Fe3GaSi2 (P6/mmm), +0.8% biaxial strain in the (0001) plane by PBEsol => electronic DOS in a window of about ±0.4 eV centered on the Fermi energy 0.545 states/eV per atom, highest Γ-point phonon frequency of the simulation cell 472.6 cm^-1, maximum atom-resolved spin moment 1.502 μ_B, strain energy 2.192 meV atom⁻¹, mean in-plane normal stress in the tension-positive convention 3.206 GPa
TiCsO₆I (P312, trigonal), ε_biax = -1% in the (0001) plane by PBEsol0 => calculated band gap 4.47 eV
Ag₂Ca₂SeTeF₂ (P4mm, tetragonal) by PBE0 => elastic constant C33 79.96 GPa, elastic constant C44 26.60 GPa, polycrystalline Poisson's ratio ν (Hill average) 0.303, polycrystalline longitudinal sound velocity 4.073 km s⁻¹, speed of sound (shear waves, polycrystal) 2.167 km s⁻¹, Debye characteristic temperature from elastic data 266.6 K
CuCsTe (P6₃/mmc, hexagonal) by PBEsol+U => mean atomic volume 33.5 Å³/atom
Fe5SiAs (P4/mmm), -3% biaxial strain in the (001) plane, other dimensions held by PBEsol => lowest Γ-point phonon frequency excluding acoustic modes (imaginary reported as negative) 125.2 cm^-1
Zn₃Cd₂BeTe₆ (P3m1, trigonal) by PET-OMat-S (machine-learned potential) => bulk modulus B 40 GPa
SnTiZrS₆ (P3m1, trigonal) by HSE06+D3(BJ) => calculated minimum direct energy gap 1.199 eV, G_VRH 32.14 GPa, VRH Young's modulus 78.33 GPa, elastic constant C11 155.0 GPa, elastic constant C12 33.48 GPa, elastic constant C13 13.09 GPa
As2S2Se (R-3m), on the lattice of Sb2S2Se by vdW-DF-cx (remark: without LO-TO splitting) => highest-frequency Γ mode without LO–TO splitting 255 cm^-1
ThCaBr₆ (C2/m, monoclinic) by DD-RSH-CAM => calculated band gap 6.18 eV
CaZr2Ir2 (I4/mmm), +1.5% biaxial strain in the (001) plane by HSE06 => calculated band gap 0.00 eV
Sn₂Co₂LaB (P4/mmm, tetragonal) by r2SCAN => electronic DOS in a window of about ±0.2 eV centered on the Fermi energy 0.375 states/eV per atom, spin polarization near the Fermi level 25.13 %, maximum atom-resolved spin moment 1.068 μ_B
SnPdTe (F4̄3m, cubic) by HISS+SOC => calculated band gap 0.00 eV
Mg₂HgSSe₂ (P3m1, trigonal) by MS-B86bl => hole effective mass m_h* harmonically averaged over directions 0.260 m_e
LiInS2 (P-4m2) by PBEsol => lowest Γ-point phonon frequency excluding acoustic modes (imaginary reported as negative) 92.33 cm^-1, one-third of the trace of the high-frequency dielectric tensor 5.204, n_∞ (orientational average) 2.281; vs lab value: LiInS2 (Pna21): refractive index 2.1115 (single crystal, at 1600 nm, least principal value, as-grown)
TlRbS₅ (Cm, monoclinic) by PBEsol (remark: without LO-TO splitting) => highest-frequency Γ mode without LO–TO splitting 476 cm^-1
ordered Mg₀.₇₅Zn₀.₂₅O (Pmm2, orthorhombic), at 12 GPa by r2SCAN => d_max from Mg to its first coordination shell 2.062 angstrom, relative volume variation -6.848 %
CdLiTeI (R3m, rhombohedral) by LDA => lowest Γ-point phonon frequency excluding acoustic modes (imaginary reported as negative) 21.80 cm^-1
CaBaLi₂Sb₂ (P3̄m1, trigonal) by HSE06 => mean atomic volume 27.9 Å³/atom
Ba3In2O6 (I4/mmm), -1% uniaxial strain along [110] by PBEsol => mean atomic volume 17.0 Å³/atom; vs lab value: unstrained Ba3In2O6 (I4/mmm): volume 17.33 Å³/atom (diffraction)
BiGaO2S (P4mm) by MACE-MPA-0 (machine-learned potential) => lowest Γ-point phonon frequency excluding acoustic modes (imaginary reported as negative) 98.42 cm^-1
AgSb3S6 (C2/m) by r2SCAN => mean atomic volume 23.6 Å³/atom
Zn₄MgS₄Se (R3m, rhombohedral), ε_biax = +3% in the (0001) plane by r2SCAN => strain energy 15.77 meV atom⁻¹, mean in-plane normal stress in the tension-positive convention 3.888 GPa
TaBiPbBaO₆ (Cm, monoclinic) by r2SCAN (remark: without LO-TO splitting) => highest-frequency Γ mode without LO–TO splitting 770 cm^-1
Ta₃Ti (Immm, orthorhombic), at 8 GPa by r2SCAN => lowest Γ-point phonon frequency excluding acoustic modes (imaginary reported as negative) 65.74 cm^-1
Pt₂Si₂S₅O (Cm, monoclinic) by HSE06 => m_e* 0.51 m_e
chalcopyrite GaCuS₂, -2% uniaxial deformation along [110] by r2SCAN => lowest Γ-point phonon frequency excluding acoustic modes (imaginary reported as negative) 83.67 cm^-1
YLa₂Mg (P4mm, tetragonal), under biaxial strain of +1.6% in the (001) plane, other dimensions fixed by MACE-MPA-0 (machine-learned potential) => lowest Γ-point phonon frequency excluding acoustic modes (imaginary reported as negative) 59.15 cm^-1
Ni₂PdRuSi₂ (P4mm, tetragonal) by r2SCAN => room-temperature resistivity 45.7 μΩ·cm
B2 FeSi, under biaxial strain of +3% in the (001) plane, other dimensions fixed by r2SCAN (remark: doubtful) => electronic DOS in a window of about ±0.2 eV centered on the Fermi energy 0.301 states/eV per atom, mean magnitude of the group velocity on the Fermi surface 1.685 10⁵ m/s
GaPt₂CaGe (I4mm, tetragonal) by r2SCAN => mean atomic volume 18.6 Å³/atom
TiCaF₆ (Fm3̄m, cubic), -1% uniaxial deformation along [110] by N12 => one-third of the trace of the high-frequency dielectric tensor 2.082, n_∞ (orientational average) 1.443
Y2LuInO (P4/mmm) by r²SCAN+D3(BJ)-ATM => mean atomic volume 21.0 Å³/atom